Simulation summary

Calculations on the (111) face of vacancy-ordered double perovskite Cs2SnI6 (13.9 Å thick film) with PBE0@PBE yield an ionization energy of 6.81 eV. Experiment gives Cs2SnI6 (Fm-3m) an ionisation energy of 5.94 eV (powder, 300 K, UPS).

With DFT (LDA), we obtain for the (11-20) face of wurtzite ZnSe (P63mc) (8.1 Å thick film) an ionization energy of 5.86 eV. In experiments on ZnSe (F-43m), the ionisation energy is 6.82 eV (vacuum-cleaved surface).

Calculations on the (110) face of ordered Sc0.6In0.2Al0.2N (I4mm) (4.5 Å thick film) with DFT-PBEsol yield an ionization energy of 3.82 eV.

Calculations on the (11-20) surface of Al3P2As (P3m1) (9.8 Å film) with DFT-PBEsol yield an ionization energy of 5.57 eV.

With DFT (r2SCAN), we obtain for the (11-20) face of ScAlO3 (R-3) (7.5 Å thick film) an ionization energy of 6.54 eV.

With DFT-PBE, we obtain for a sheet of Sb2SeTe2 (remark: doubtful) an ionization energy of 5.03 eV.

With DFT (r2SCAN), we obtain for a sheet of GaTe an ionization energy of 5.26 eV.

With r2SCAN+rVV10, we obtain for the (0001) face of ScInO3 (R-3) (4.7 Å thick film) an ionization energy of 5.53 eV.

Calculations on the (11-20) surface of InGaN2 (P3m1) (10.1 Å film) with DFT-PBEsol yield an ionization energy of 5.44 eV.

With PBE+D3(BJ), we obtain for a 2D sheet of BiSbTe3 (C2/m) (2 ML) an ionization energy of 4.80 eV.

With DFT-PBE, we obtain for the (110) surface of ZnTe (F-43m) (12.7 Å film) an ionization energy of 5.02 eV. Experimentally, the (110) surface of ZnTe (F-43m) has an ionisation energy of 5.76 eV ((110) face).

With rev-vdW-DF2, we obtain for a sheet of orthorhombic GeS (Pnma) (2 layers) an ionization energy of 5.09 eV. Experimentally, GeS (orthorhombic (GeS-type, Pnma)) has an ionisation energy of 5.7 eV (photoemission).

Calculations on a 2D sheet of ordered InI0.5Cl0.5 with vdW-DF-cx yield an ionization energy of 4.92 eV.

With HSE06@PBE, we obtain for a sheet of SbBiSeTe2 (R3m) (2 layers) (remark: doubtful) an ionization energy of 4.93 eV.

Calculations on the (100) face of GeSc2Se2Te2 (Imm2) (8.3 Å thick film) with DFT (r2SCAN) yield an ionization energy of 4.46 eV.

Calculations on a sheet of SnGeSe2 (P21/m) (1 layer) with rev-vdW-DF2 yield an ionization energy of 4.95 eV.

With DFT (LDA), we obtain for a 2D sheet of monoclinic InSe (1 ML) an ionization energy of 5.60 eV.

With hybrid DFT (HSE06), we obtain for a Sb_{S} center in a sheet of GaS (1 in every 18 substituted) (remark: doubtful) an ionization energy of 6.32 eV.

Calculations on the (11-20) face of wurtzite ZnS (P63mc) (7.7 Å thick film) with r2SCAN+rVV10 yield an ionization energy of 6.48 eV. Experimentally, ZnS (phase not stated) has an ionisation energy of 7.5 eV (photothreshold).

Calculations on the (11-20) face of GeSi5 (P3m1) (slab thickness 5.9 Å, H-passivated) with DFT-PBE yield an ionization energy of 4.84 eV.

Calculations on the (11-20) surface of InGa2ScN4 (P3m1) (6.7 Å film) with DFT (LDA) yield an ionization energy of 5.23 eV.

With DFT (r2SCAN), we obtain for the (0001) face of ilmenite MgTiO3 (18.7 Å thick film) an ionization energy of 4.50 eV.

Calculations on a (100) film of KMgBi (about 7 Å thick (on the ordered crystal's own axes), with Tl for the outermost K) with DFT-PBEsol yield an ionization energy of 4.47 eV.

Calculations on a sheet of SnPb3TeSSe2 with SCAN (remark: doubtful) yield an ionization energy of 4.40 eV.